Calculations on hexagonal AlBAs₂ (space group P-6m2, No. 187) with PBE+D3(BJ) yield a theoretical density of 4.385 g/cm3, an avg. NN distance rNN of 2.182 Å, a cell length a of 3.442 Å and a mean distance between the arsenic site and the 3 closest atoms of 2.241 Å.
Calculations on W3Ru3P2 (space group Pm) with GGA-PBEsol yield a theoretical density of 13.43 g/cm3, an avg. NN distance rNN of 2.433 Å, a cell length a of 5.074 Å, a lattice constant b of 2.965 Å, a c-axis length of 7.536 Å and a β (conventional cell) of 90.53 °.
Calculations on monoclinic LiAgCuS₂ (space group C2/m, No. 12) with GGA-PBEsol yield a theoretical density of 4.392 g/cm3, an avg. NN distance rNN of 2.415 Å, a cell length a of 7.028 Å, a lattice constant b of 6.358 Å, a c-axis length of 5.282 Å and a β (conventional cell) of 129.0 °.
With GGA-PBE, we obtain for NaCl-type sodium hydride (biaxially strained by +2% in the (001) plane) a theoretical density of 1.369 g/cm3, an avg. NN distance rNN of 2.391 Å, a shortest center-to-vertex distance in the Na coordination polyhedron of 2.391 Å, a longest center-to-vertex distance in the Na coordination polyhedron of 2.467 Å and a strain perpendicular to the (001) plane of -1.148 %. Experiment gives unstrained NaH (Fm-3m) a density of 1.39 g/cm³ (relative density).
With GGA-PBEsol, we obtain for AlB4P5 (space group Cm) a theoretical density of 2.860 g/cm3, an avg. NN distance rNN of 2.003 Å, a cell length a of 11.02 Å, a lattice constant b of 3.298 Å, a c-axis length of 8.201 Å and a β (conventional cell) of 118.7 °.
With GGA-PBE, we obtain for rhombohedral ZnPtAs₂ (space group R3m, No. 160) a theoretical density of 7.527 g/cm3, an avg. NN distance rNN of 2.427 Å, a cell length a of 4.084 Å, a c-axis length of 18.80 Å and a mean distance between the zinc site and the 4 closest atoms of 2.476 Å.
Calculations on magnesium titanium trioxide perovskite (space group Pnma, No. 62) with GGA-PBE yield a theoretical density of 3.955 g/cm3, an avg. NN distance rNN of 1.985 Å, a cell length a of 5.311 Å, a lattice constant b of 7.468 Å, a c-axis length of 5.088 Å and a minimum pair distance r_min around Ti sites of 1.958 Å. Measurements on MgTiO3 (R-3) find a density of 3.91 g/cm³ (298 K).
Calculations on tetragonal PtFeCo (space group I4mm, No. 107) with GGA-PBE yield a theoretical density of 13.18 g/cm3, an avg. NN distance rNN of 2.509 Å, a cell length a of 2.774 Å and a mean distance between the platinum site and the 12 closest atoms of 2.710 Å.
Calculations on monoclinic SnHg₃Se₂Te₂ (space group Pm, No. 6) with rVV10 yield a theoretical density of 8.312 g/cm3, an avg. NN distance rNN of 2.930 Å, a cell length a of 4.274 Å, a lattice constant b of 4.290 Å, a c-axis length of 12.35 Å and a β (conventional cell) of 90.04 °.
With GGA-PBE, we obtain for Ti3NiPd2Ge3 (space group Amm2) a theoretical density of 7.657 g/cm3, an avg. NN distance rNN of 2.503 Å, a cell length a of 3.741 Å, a lattice constant b of 11.40 Å, a c-axis length of 6.435 Å and a mean distance between the nickel site and the 4 closest atoms of 2.393 Å.
Calculations on cubic yttrium platinum bismuth (space group F-43m, No. 216) with GGA-PBE yield a theoretical density of 10.67 g/cm3, an avg. NN distance rNN of 2.920 Å, a cell length a of 6.745 Å and a mean distance between the yttrium site and the 4 closest atoms of 2.920 Å. As measured, YPtBi (F-43m) has a = 6.64 Å (half-Heusler (MgAgAs type), single crystal, X-ray diffraction).
With GGA-PBE, we obtain for Ni2PtPd (space group Pmmm) a theoretical density of 13.05 g/cm3, an avg. NN distance rNN of 2.633 Å, a cell length a of 2.712 Å, a lattice constant b of 3.626 Å, a c-axis length of 5.421 Å and a mean distance between the nickel site and the 12 closest atoms of 2.663 Å.
With GGA-PBEsol, we obtain for MgZnSi2O6 (space group Cm) a theoretical density of 3.940 g/cm3, an avg. NN distance rNN of 1.706 Å, a cell length a of 12.73 Å, a lattice constant b of 2.898 Å, a c-axis length of 5.608 Å and a β (conventional cell) of 100.0 °.
Calculations on NaPbI3 (space group Pm-3m) with GGA-PBEsol yield a theoretical density of 4.257 g/cm3, an avg. NN distance rNN of 3.357 Å, a cell length a of 6.200 Å and a mean distance between the sodium site and the 12 closest atoms of 4.384 Å.
Calculations on hexagonal boron monophosphide (space group P-6m2, No. 187) with rev-vdW-DF2 yield a theoretical density of 2.171 g/cm3, an avg. NN distance rNN of 1.853 Å, a cell length a of 3.210 Å, a c-axis length of 7.164 Å and a mean distance between the phosphorus site and the 3 closest atoms of 1.853 Å. As measured, BP (cubic, F-43m) has a density of 2.9 g/cm³ (298 K).
Calculations on HfWB (space group P3m1) with GGA-PBEsol yield a theoretical density of 14.34 g/cm3, an avg. NN distance rNN of 2.226 Å, a cell length a of 3.141 Å, a c-axis length of 5.059 Å and a mean distance between the boron site and the 6 closest atoms of 2.255 Å.